Simulation summary

1. tetragonal ordered Mg$_{0.5}$Cd$_{0.5}$Te (I$\bar{4}$2d, No. 122): r²SCAN+rVV10 ΔE$_f$ -0.77 eV/atom
2. LiSiNO (Pca21), -3.6% uniaxial strain along [010], other dimensions held: r²SCAN+D3(BJ)-ATM m$_h$* (harmonic average over directions) 2.201 m_0, total energy per atom referenced to zero strain 7.476 meV atom⁻¹, applied uniaxial stress (σ > 0 for tension) -7.115 GPa
3. rhombohedral Zr$_2$Ti$_2$CN$_3$ (R$\bar{3}$m, No. 166), under biaxial strain of +0.75% in the (0001) plane: WC density of states N(E) averaged over approximately E$_F$ ± 0.2 eV 0.347 states/eV per atom
4. ZrPtSi2 (Pmma), on the lattice of TiPtSi2: DFT (LDA) mean NN distance 2.566 Å, average Zr-site bond length (12 nearest neighbors) 2.707 Å
5. GeSiO4 (I41md), -0.5% biaxial strain in the (001) plane: DFT-PBEsol computed E$_{gap}$ 3.07 eV
6. orthorhombic intermetallic ZrTi$_2$Zn$_2$Sn$_2$ (Fmmm, No. 69), under biaxial strain of -1% in the (010) plane: DFT (LDA) total energy per atom referenced to zero strain 3.118 meV atom⁻¹, avg. in-plane stress (+ = tension) -2.939 GPa
7. epsilon-indium(II) selenide: GW (G₀W₀@PBEsol) computed E$_{gap}$ 0.77 eV [experimental value: band gap 1.31 eV (4 K, near-band-edge photoluminescence peak)]
8. trigonal PbCd$_2$SSe$_2$ (P$\bar{3}$m1, No. 164): PET-MAD-S 1.6 (machine-learned potential) lowest zone-centre optic mode frequency (negative when imaginary) 52.51 cm^-1
9. trigonal yttrium zinc selenide (Y$_2$ZnSe$_4$) (P3m1, No. 156), at 1.5 GPa: DFT-PBEsol cell length a 4.507 Å, cell length c 11.93 Å, ρ 4.423 g cm⁻³, mean NN distance 2.549 Å
10. orthorhombic intermetallic ScZr$_2$V (Pmm2, No. 25): DFT-PBEsol magnetic moment 0.25 μB/atom
11. tetragonal lanthanum yttrium scandium oxide (LaYSc$_2$O$_6$) (I$\bar{4}$2m, No. 121), (110) biaxial strain, ε$_∥$ = +1.5%, ε$_⊥$ = 0: DFT (LDA) computed minimum direct band gap 3.062 eV
12. monoclinic platinum palladium selenide (PtPdSe$_4$) (P2$_1$/c, No. 14), uniaxial strain ∥ [001]: -2%: HSEsol computed minimum direct band gap 1.406 eV